formula & space group & case & functional & remark & result & experiment \\
\hline
PbAu₂S₃ & Cc, monoclinic & uniaxially strained by +1% along [010], zero transverse strain & GGA-PBE & - & calculated lowest direct bandgap 0.301 eV & - \\
gallium arsenide & - & +1% uniaxial strain parallel to [110] & GGA-PBE & - & mass per unit volume 4.980 g/cm3; mean NN distance 2.498 Å; minimum distance from As to its nearest neighbors 2.498 Å; longest As–neighbour distance in the first coordination sphere 2.506 Å; average Poisson strain -0.226 % & unstrained GaAs (F-43m): density = 5.32 g/cm³ (semi-insulating) \\
AlGaNAs & P3m1, trigonal & - & GGA-PBEsol & - & mean atomic volume 16 Å^3/atom & - \\
MoSn₃S₈ & P6̄m2, hexagonal & - & LDA & doubtful: it includes the strain energy of another functional's geometry & formation energy from the elements -0.4 eV/atom & - \\
TiSi₂O₆ & C2, monoclinic & -2% uniaxial strain parallel to [010] & LAK & - & hole effective mass (harmonic mean over directions) 2.742 mₑ; strain-induced change in total energy 1.573 meV/atom; uniaxial stress σ (positive in tension) -1.268 GPa & - \\
tetragonal lead titanate & - & +0.8% uniaxial strain parallel to [110] & GGA-PBEsol & without LO-TO splitting & ω_max(Γ) 640 cm⁻¹ & unstrained PbTiO3 (tetragonal perovskite, P4mm): highest zone-centre phonon = 626.8 cm⁻¹ (ceramic, 300 K, unpolarised Raman) \\
SbAs₇ & Pm, monoclinic & - & PBE+D3 & - & calculated electronic band gap 0.0 eV & - \\
ZnCdAsI & R3m, rhombohedral & (0001)-plane biaxial strain: -3%, cell clamped out of plane & GGA-PBEsol & without LO-TO splitting & ω_max(Γ) 263 cm⁻¹ & - \\
ordered Ga₀.₅Al₀.₅N & P3m1, trigonal & - & GGA-PBEsol & - & mean atomic volume 11 Å^3/atom & - \\
Fe₂PBr & P4mm, tetragonal & FM state & PBE+D3(BJ) & - & formation energy from the elements -0.1 eV/atom & - \\
ordered PbGe₀.₅Si₀.₅O₄ & Cmm2, orthorhombic & constrained to the Sn₂GeSiO₈ lattice & SevenNet-l3i5 (machine-learned potential) & without LO-TO splitting & ω_max(Γ) 795 cm⁻¹ & - \\
MoW₂O₉ & Cmmm, orthorhombic & +1% uniaxial strain parallel to [010] & GGA-PBEsol & - & unit cell dimension a 7.392 Å; length of lattice vector b 12.93 Å; c 3.801 Å; mass per unit volume 5.557 g/cm3; mean NN distance 1.903 Å; minimum distance from O to its nearest neighbors 1.900 Å & - \\
cuprite-type gold(I) oxide & - & - & GGA-PBEsol & - & mass per unit volume 13.28 g/cm3 & - \\
CuAu-I-type NiMn & - & at p = 12 GPa & GGA-PBEsol & doubtful: the run may have ended in a false, metastable or unconverged electronic or spin state & DOS within ~0.4 eV of E_F 0.924 states/eV per atom; max. atomic spin moment m_s 2.672 Bohr magnetons & - \\
Sc₄GeAlC₂ & P6̄m2, hexagonal & -1.5% uniaxial strain parallel to [0001] & PET-OMat-S (machine-learned potential) & - & strain-induced change in total energy 2.235 meV/atom; uniaxial stress σ (positive in tension) -2.765 GPa & - \\
AlGaInP₃ & Imm2, orthorhombic & (001)-plane biaxial strain: +1% & revPBE & - & electron effective mass m* 0.12 mₑ & - \\